Ir2InAl (No. 123) / r²SCAN / minimum optical phonon frequency ω_min at the Γ point (imaginary modes negative) 82.13 cm-1
CuV2O6 (P-1), -1% uniaxial strain along [001] / HSE (remark: without LO-TO splitting) / maximum zone-center phonon frequency (no LO-TO splitting) 1039 cm-1
Co3NiMn4 (Im-3m) / HSE / total magnetic moment per atom 2.53 μB per atom
CsK3H4 (No. 139) / r²SCAN / volume 25.5 Å³ per atom
TiOsGa2 (No. 216) / SevenNet-l3i5 (machine-learned potential) / single-crystal elastic constant C11 104.4 GPa / single-crystal elastic constant C12 171.7 GPa / single-crystal elastic constant C44 53.15 GPa
rock-salt HfN (No. 225), +1.2% uniaxial strain along [111] / PBEsol+SOC / volume 11.4 Å³ per atom [observed: unstrained HfN (Fm-3m): volume = 11.53 Å³/atom (diffraction)]
HfMoSi (No. 46) / OFR2 / formation enthalpy -0.54 eV/atom
orthorhombic YInO3, at 3 GPa / r²SCAN / cell parameter a 5.794 angstrom / unit-cell edge length b 8.033 angstrom / unit-cell parameter c 5.457 angstrom / ρ 6.584 g cm⁻³ / mean nearest-neighbour (NN) spacing 2.155 angstrom / minimum distance from In to its nearest neighbors 2.123 angstrom
Y2CS (No. 194) / GGA-PBEsol / ρ 4.955 g cm⁻³ / mean nearest-neighbour (NN) spacing 2.581 angstrom / cell parameter a 3.668 angstrom / unit-cell parameter c 12.76 angstrom / ⟨dNN⟩ (Y site, 3-fold coordination) 2.503 angstrom
TiAl2 (No. 59) / optPBE-vdW / volume 16.8 Å³ per atom [observed: TiAl2 (Cmmm): volume = 16.09 Å³/atom (diffraction)]
Mg2CdZnSe4 (R3m) / GGA-PBEsol / single-crystal elastic constant C13 35.52 GPa / single-crystal elastic constant C33 87.17 GPa / single-crystal elastic constant C44 13.90 GPa / Poisson's ratio νH in the Hill approximation 0.353 / longitudinal acoustic velocity (polycrystalline average) 4.112 km/s / polycrystalline transverse sound velocity 1.959 km/s
PdRh2 (No. 139) / PET-OMat-S (machine-learned potential) / minimum optical phonon frequency ω_min at the Γ point (imaginary modes negative) 129.0 cm-1
Mg6In2N (P4/mmm) / GGA-PBEsol (remark: doubtful: the average over energy may be far from the value at the Fermi level itself, and can even change the other way) / density of states within about 0.2 eV of the Fermi energy 0.327 states/eV per atom
Heusler MnPd2In, -0.75% biaxial strain in the (001) plane / GGA-PBEsol / total magnetic moment per atom 1.04 μB per atom
Ti2CSi (Imm2) / PBEsol+DMFT / largest screened d-shell local moment in the paramagnetic phase 0.225 Bohr magnetons / maximum instantaneous local moment of a d shell 1.608 Bohr magnetons / mass enhancement m*/m 1.224
BaSr3H4P4 (No. 44) / r²SCAN / ρ 3.153 g cm⁻³ / mean nearest-neighbour (NN) spacing 1.838 angstrom / cell parameter a 6.289 angstrom / unit-cell edge length b 12.76 angstrom / unit-cell parameter c 6.930 angstrom / mean first-shell distance ⟨R⟩ for the P site 1.427 angstrom